Fe3S4 in C2/m / r2SCAN / ρ 4.998 g cm⁻³ / average distance from each atom to its closest neighbor 2.252 angstrom / unit cell dimension a 11.76 angstrom / unit-cell parameter b 3.285 angstrom / lattice parameter c 5.706 angstrom / lattice angle β of the conventional cell 116.9 degrees; vs lab value: b = 3.42 Å (X-ray diffraction, on the paper's own axes); Fe3S4 (Fd-3m): density = 4.079 g/cm³ (300 K)
ScCrS3 in R-3, neutral Sc-on-Cr antisite, 30-atom cell / r2SCAN+rVV10 / total spin moment per cell 15 μ_B / maximum atom-resolved spin moment 2.843 μ_B
NaCuF3 in Pnma, (001) surface, 10.7 Å film / HSE12s / ionization potential (IP) 8.77 eV
Cd3Hg2SeTe4 in R3m, (11-20) surface, 9.1 Å film / HSE06 / surface energy 0.18 J m⁻²
orthorhombic AlIn2Sb3 in Imm2, No. 44, (010) slab, 20.3 Å thin film / r2SCAN / surface energy 0.46 J m⁻²
K2HgSnTe4 in I-42m / HSE06 / volume per atom 35.4 Å³ per atom
triclinic Bi5InMg6 in P-1, No. 2 / PBEsol / density of states N(E) averaged over approximately EF ± 0.4 eV 0.375 states/eV per atom / shear modulus (VRH average) 12.70 GPa / Young's modulus (Voigt–Reuss–Hill average) 34.53 GPa / ν (Hill average) 0.360 / vL (polycrystal) 2.933 km/s / transverse sound velocity vt of the polycrystalline aggregate 1.374 km/s
rhombohedral PtSSe in R-3m, No. 166, 2D sheet, 4L / optB88-vdW / computed band gap 0.30 eV
orthorhombic Pd3Te2 in Cmcm, No. 63, (100) slab, 5.8 Å thin film / PET-OMat-S (machine-learned potential) / surface energy 0.45 J m⁻²
hexagonal CoTlCl3 in P6_3/mmc, No. 194, (10-10) slab, 5.9 Å thin film / PET-OMat-S (machine-learned potential) / surface energy 0.05 J m⁻²
CsCuZrSe3 in Cmcm, Br substituting for Se (6-fold site), 1 in 18 / PET-OMat-S (machine-learned potential) / substitutional energy -0.17 eV
AgCu in R-3m, (11-20) surface, 8.3 Å film / WC (remark: doubtful: it includes the strain energy of another functional's geometry) / surface energy 1.30 J m⁻²
Ru3CoNiAl5 in P4mm, neutral N interstitial, 40-atom cell, from the pure elements / PBEsol / formation enthalpy 0.94 eV
Ti2GaC MAX phase in P63/mmc, O substituting for C, 1 in 8 / HSE06 / substitutional energy -3.15 eV
V2MoGe6 in C222 / PBEsol / elastic-constant Debye temperature TD 514.4 K
Ge2HfTiO6 in R3m / HSE06 / E_f -2.39 eV/atom
tetragonal Zn6AuPd3Ni2 in I4mm, No. 107 / r2SCAN / E_f -0.41 eV/atom
cubic Ir4Cu3CaO12 in Im-3, No. 204, point defect Fe_Cu, 1-in-6 replacement / r2SCAN+rVV10 / spin polarization near the Fermi level 38.86 % / total spin moment per cell 1.102 μ_B / maximum atom-resolved spin moment 2.619 μ_B
Pd4In3Al in R3, neutral Al vacancy, 32-atom cell / HSE06 / density of states N(E) averaged over approximately EF ± 0.4 eV 0.321 states/eV per atom
hexagonal TlY2CsSe4 in P-6m2, No. 187, (11-20) slab, 8.3 Å thin film / optPBE-vdW / computed smallest valence-to-conduction band gap at the same k-point 2.118 eV
Zr2MoRh in Fm-3m, (110) surface, 4.6 Å film / PBEsol / surface energy 2.09 J m⁻²
monoclinic SnPb4S2Se3 in Cm, No. 8 / PET-OMat-S (machine-learned potential) (remark: without LO-TO splitting) / ω_max(Γ) 211 1/cm
tetragonal Co8Ti in I4/mmm, No. 139, neutral point defect V_Co (next to 10 Co and 2 Ti), 27-atom supercell / SOGGA (remark: doubtful) / density of states N(E) averaged over approximately EF ± 0.4 eV 1.177 states/eV per atom / spin polarization near the Fermi level -61.06 % / total spin moment per cell 31.71 μ_B / maximum atom-resolved spin moment 1.580 μ_B
tetragonal AuPtLaSi2 in P4/nmm, No. 129, (100) slab, 12.9 Å thin film / r2SCAN+SOC (remark: doubtful: it includes the strain energy of another functional's geometry) / surface energy 1.38 J m⁻²
monoclinic Sn3In2AlIr4 in P2/m, No. 10 / PET-OMat-S (machine-learned potential) / shear modulus (VRH average) 49.81 GPa / Young's modulus (Voigt–Reuss–Hill average) 132.8 GPa / maximum phonon frequency at Γ (simulation cell) 292.1 1/cm / alloy formation enthalpy from the P2/m parent compounds Ir4In3Sn3 and Ir4Al3Sn3 -21.64 meV/atom / ν (Hill average) 0.333 / vL (polycrystal) 4.094 km/s
trigonal TaHf4Se5Te5 in P3m1, No. 156, neutral point defect V_Hf (site 2 of 4), 45-atom supercell / r2SCAN+D3(BJ) (remark: doubtful: the cell's symmetry or starting geometry may have kept it from a lower structure) / density of states N(E) averaged over approximately EF ± 0.4 eV 0.266 states/eV per atom
triclinic Cu5Rh2 in P-1, No. 2, neutral point defect V_Rh, 28-atom supercell / optPBE-vdW / density of states N(E) averaged over approximately EF ± 0.4 eV 0.877 states/eV per atom
hexagonal Ni2Fe in P-62m, No. 189, neutral point defect V_Fe (site 1 of 2), 27-atom supercell / r2SCAN / average outward breathing displacement of the defect's nearest neighbours -0.076 angstrom / maximum host-atom displacement Δr_max 0.399 angstrom
tetragonal NbTa2 in I4/mmm, No. 139, (100) slab, 8.2 Å thin film / HSE06 / computed band gap 0.00 eV
Ga2S3, 2D sheet / PBEsol / ionization potential (IP) 6.59 eV
tetragonal WNb in P4/nmm, No. 129 / MS0 / density of states N(E) averaged over approximately EF ± 0.4 eV 0.638 states/eV per atom
YPdGa2Al4 in P4/mmm, neutral Y interstitial, 32-atom cell / HSEsol / density of states N(E) averaged over approximately EF ± 0.4 eV 0.248 states/eV per atom